Ti₃Se₃S₂Te in P1 | rVV10 | bulk modulus B0 35 GPa
AgAlTe₂ in P4̄m2 | r²SCAN | ΔEf -0.41 eV per atom
KRb₃Sr₄Bi₂As₂ in Imm2 | PET-OMat-S (machine-learned potential) | ΔEf -0.71 eV per atom
LuNi₂B₂C in I4/mmm, +1.5% [001] uniaxial strain, lateral dimensions fixed | r²SCAN | density of states N(E) averaged over approximately EF ± 0.2 eV 0.494 states/eV per atom | orientationally averaged unscreened plasma frequency 4.787 eV | unscreened plasma energy in the basal plane 4.800 eV | ħω_p,c 4.762 eV | directionally averaged resistivity–mean free path product 9.624 10⁻¹⁶ Ω m² | basal-plane ρλ 9.796 10⁻¹⁶ Ω m²; vs experiment: unstrained LuNi2B2C (I4/mmm): plasma energy = 4 eV (quoted from Bommeli et al. 1997), plasma energy = 3.3 eV (in the basal plane, infrared reflectance), plasma energy = 4 eV (single crystal)
Al4NP2As in P-4m2 | r²SCAN | ΔEf -0.71 eV per atom
Ag₂ZnGeS₄ in I4̄2m | B3LYP | calculated energy gap 2.01 eV; vs experiment: band gap = 2.5 eV (tetragonal)
In2GaTe2Se in P-3m1, +1.5% biaxial strain in the (11-20) plane | r²SCAN | strain perpendicular to the (112̄0) plane -1.405 %
MgRh₂PdB in P4/mmm | SCAN | density of states N(E) averaged over approximately EF ± 0.2 eV 0.804 states/eV per atom
Li₃Mg₂BiO₆ in C2/m | HSE | ΔEf -1.96 eV per atom
Hf2ZrC3 in I4/mmm | PET-OMAD-S (machine-learned potential) | ΔEf -0.98 eV per atom
In₂TaNbO₈ in P2 | DFT-LDA | calculated energy gap 3.31 eV
TlTeH in P1̄ | r²SCAN+rVV10 (remark: doubtful: the result may have an error that comes from the set-up or the analysis) | softest optical mode frequency at q = 0 (negative if unstable) -78.68 cm-1
D03 Fe₃Ga, pressurized to 4 GPa | PET-OMat-S (machine-learned potential) | cell volume per atom 11.2 Å3/atom; vs experiment: Fe3Ga (Pm-3m) at ambient pressure: volume = 12.67 Å³/atom (diffraction)
chalcopyrite MgSiAs₂ in I4̄2d | PET-OMAD-S (machine-learned potential) | isotropic shear modulus μ (Hill approximation) 24.04 GPa | VRH Young's modulus 63.60 GPa | C11 89.82 GPa | C12 44.78 GPa | C13 52.32 GPa | C33 65.40 GPa
TiZnBi in I4/mmm, +5.4% shear strain between [110] and [001] | HSE (remark: without LO-TO splitting) | highest optical phonon frequency at Γ 277 cm-1
Ge6SSeTe4 in P3m1 | rVV10 | bulk modulus B0 35 GPa
MgCd2ZnTe4 in Pmm2 | vdW-DF-cx | electron effective mass 0.10 m_e
Mg₂ZrO₄ in C2/m | GGA-PBEsol | static k value 14.7
V₆CN₅ in Amm2 | r²SCAN | density of states N(E) averaged over approximately EF ± 0.4 eV 0.185 states/eV per atom
SnGe3Si6 in Imm2, +3% biaxial strain in the (100) plane, other dimensions held | r²SCAN (remark: without LO-TO splitting) | highest optical phonon frequency at Γ 456 cm-1
Al₄RhNi in I422 | AM05 (remark: doubtful: it includes the strain energy of another functional's geometry) | ΔEf -0.51 eV per atom
LaTaO4 in Cmc21, +2% uniaxial strain along [010] | r²SCAN | calculated Eg (direct) 4.088 eV
AuSnSb₂ in Cmmm, pressurized to 1 GPa | TM | cell volume per atom 24.5 Å3/atom
Sc2MoAlGa2 in C2/m | PET-OMAD-S (machine-learned potential) | bulk modulus B0 103 GPa
Ba₂Pt₃Ga in Pmm2 | GGA-PBEsol | bulk modulus B0 73 GPa
In4B2As3Sb3 in P3m1, on the lattice of Ga4B2As3Sb3 | GGA-PBEsol | softest optical mode frequency at q = 0 (negative if unstable) -32.85 cm-1
LuZnPO in R3̄m | r²SCAN+D3(BJ) | electron effective mass 0.35 m_e
SnPb₅Te₆ in P3̄1m | r²SCAN | softest optical mode frequency at q = 0 (negative if unstable) -40.93 cm-1
Cs8AsPI2 in C2/m | DFT-LDA (remark: doubtful: it includes the strain energy of another functional's geometry) | Cs₄AsI–Cs₄PI mixing energy (R3̄m endmembers as reference) 0.137 meV atom⁻¹
Ta2Pb in I4/mmm, -1.2% biaxial strain in the (110) plane | DFT-LDA | softest optical mode frequency at q = 0 (negative if unstable) 118.9 cm-1
KNbO₃ in Amm2, +2.4% biaxial strain in (001), no Poisson relaxation | revTPSS | energy relative to the unstrained structure 14.61 meV atom⁻¹ | direction-averaged in-plane stress σip (positive for tension) 7.544 GPa
NbMoW in Imma | PET-MAD-S 1.6 (machine-learned potential) | cell volume per atom 17.1 Å3/atom